Simulation summary

We ran HSEsol on CsLuHf2O6 (P-3m1) and found that its computed energy gap is 4.13 eV.
We ran PBE on AlLu₂O₄Br (Cmcm) and found that its computed energy gap is 4.54 eV.
When NiGaO₅P (C2/c) is calculated with r2SCAN, the computed energy gap is 2.88 eV.
We ran HSE06 on InCsTe₂ (I4/mcm) and found that its computed energy gap is 2.00 eV. Measurements on InCsTe2 (I4/mcm) find a band gap of 2.16 eV.
We ran HSE06 on dolomite-type MgCd(CO3)2 (R-3) and found that its computed energy gap is 5.69 eV.
We ran HSE06 on Hg₂AsCl₂ (C2/m) and found that its computed energy gap is 2.17 eV.
When LiScO₂ (lithium scandium oxide) (I4₁/amd) is calculated with DD-r²SCANH, the computed energy gap is 6.95 eV.
We ran HSE06 on Li₃PS₄ (lithium orthothiophosphate) (Cmc2₁) and found that its computed energy gap is 3.82 eV.
When Li5CuO3 (Cmme) is calculated with HSE06, the computed energy gap is 3.30 eV.
We ran r²SCANh on M-yttrium orthotantalate (C2/c) and found that its computed energy gap is 5.55 eV. Measurements on it find an optical gap of 5.0 eV (single crystal, absorption edge from Tauc plots of polarized transmittance).
We ran HSE06 on PbLi₂O₂ (P2₁/m) and found that its computed energy gap is 3.14 eV.
When Be2B2O5 (C2/c) is calculated with r2SCAN, the computed energy gap is 6.18 eV.
We ran HSE06 on RhVO₄ (rhodium orthovanadate) (Cmmm) and found that its computed energy gap is 0.00 eV.
We ran HSE06 on orthorhombic germanium(II) sulfide and found that its computed energy gap is 1.71 eV. Experiment gives it a band gap of 1.8 eV (300 K).
When RbNa3O2 (P4/nmm) is calculated with HSE06, the computed energy gap is 3.34 eV.
We ran r2SCAN on Pt₄Ti₃Sb₄ (P4̄3m) and found that its computed energy gap is 0.77 eV.
We ran r2SCAN on AlTc₂Ta (Fm3̄m) and found that its computed energy gap is 0.00 eV.
When HfCo3B (Pm-3m) (no spin) is calculated with r2SCAN, the computed energy gap is 0.00 eV.
When Ba₂H₅P₃O₁₀ (P1) is calculated with HSE06, the computed energy gap is 7.36 eV.
When CsPO₂F₂ (caesium difluorophosphate) (Pnma) is calculated with PBE0, the computed energy gap is 7.82 eV.
We ran HSEsol on Tl2Cu2SnS4 (C222) and found that its computed energy gap is 0.89 eV. Experiment gives Tl2Cu2SnS4 (Ibam) a band gap of 1.4 eV (powder).
When Li3VO4 (Pmn21) is calculated with DD-r²SCANH, the computed energy gap is 7.57 eV. Experiment gives it an optical gap of 3.87 eV (single crystal, UV-visible transmission edge).
When LuGdO₃ (Pnma) is calculated with HSE06, the computed energy gap is 6.08 eV.
We ran HSE06 on CsLiNb2O6 (P-3) and found that its computed energy gap is 5.44 eV.